Computed values

Q: What does r²SCAN give for SrPdIn<sub>3</sub> in Pnma, #62?
A: The cell volume per atom is 25.0 Å³/atom.

Task: estimate the r²SCAN result for MgZrCu in I4mm, #107.
Answer: cell volume per atom 18.5 Å³/atom

Q: What does r²SCAN give for Ca<sub>2</sub>PuO<sub>4</sub> in Pbam, #55?
A: The cell volume per atom is 14.3 Å³/atom.

Task: estimate the r²SCAN result for Sc<sub>2</sub>Rh<sub>6</sub>C in Fm-3m, #225.
Answer: cell volume per atom 13.9 Å³/atom

Q: What does r²SCAN give for BaCoPdSb<sub>2</sub> in P4/nmm, #129?
A: The cell volume per atom is 24.1 Å³/atom.

Q: What does r²SCAN give for Rh<sub>2</sub>Cu in P-3m1, #164?
A: The cell volume per atom is 13.1 Å³/atom.

Q: What does r²SCAN give for MgRuSi in Fmmm, #69?
A: The cell volume per atom is 16.7 Å³/atom.

Q: What does r²SCAN give for TlCaBiO<sub>4</sub> in Imma, #74?
A: The cell volume per atom is 16.6 Å³/atom.

Task: estimate the r2SCAN+U result for Cs2AgNpI6 in P-3m1.
Answer: cell volume per atom 45.4 Å³/atom

Task: estimate the r²SCAN result for Fe<sub>5</sub>RuIr<sub>6</sub> in Immm, #71.
Answer: cell volume per atom 13.4 Å³/atom

Task: estimate the r²SCAN result for Rb<sub>3</sub>NpF<sub>7</sub> in Cm, #8.
Answer: cell volume per atom 21.4 Å³/atom

Q: What does r2SCAN+rVV10 give for BaHgPaCl<sub>6</sub> in P-31c, #163?
A: The cell volume per atom is 37.2 Å³/atom.

Q: What does r2SCAN+rVV10 give for K<sub>3</sub>Nd<sub>2</sub>YSe<sub>6</sub> in C2/m, #12?
A: The cell volume per atom is 29.8 Å³/atom.

Task: estimate the r²SCAN result for V<sub>5</sub>WMn<sub>4</sub> in P4/mmm, #123.
Answer: cell volume per atom 13.5 Å³/atom

Q: What does r²SCAN give for CaRu<sub>2</sub>B<sub>2</sub> in I4/mmm, #139?
A: The cell volume per atom is 15.5 Å³/atom.

Q: What does r²SCAN give for La<sub>3</sub>Al<sub>3</sub>Si in Imm2, #44?
A: The cell volume per atom is 27.1 Å³/atom.

Task: estimate the r²SCAN result for BaAu11In in C2/m.
Answer: cell volume per atom 20.1 Å³/atom

Task: estimate the r²SCAN result for V<sub>6</sub>FeSn in Pm-3, #200.
Answer: cell volume per atom 13.9 Å³/atom

Q: What does r²SCAN give for In5Ge in Cmmm?
A: The cell volume per atom is 25.5 Å³/atom.

Q: What does r²SCAN give for SrNiPdZn in R3m?
A: The cell volume per atom is 20.7 Å³/atom.

Task: estimate the r²SCAN result for YbCuW2O8 in P2/c.
Answer: cell volume per atom 12.1 Å³/atom
Measurements on YbCuW2O8 (P2/c) find a volume of 12.07 Å³/atom (diffraction).

Q: What does r²SCAN give for Nb<sub>3</sub>Cu<sub>4</sub>Si<sub>4</sub> in Immm, #71?
A: The cell volume per atom is 13.7 Å³/atom.

Task: estimate the r2SCAN+rVV10 result for PbIBr<sub>2</sub> in C2/m, #12.
Answer: cell volume per atom 40.0 Å³/atom

Task: estimate the r²SCAN result for Y<sub>2</sub>CuO<sub>4</sub> in I4/mmm, #139.
Answer: cell volume per atom 12.3 Å³/atom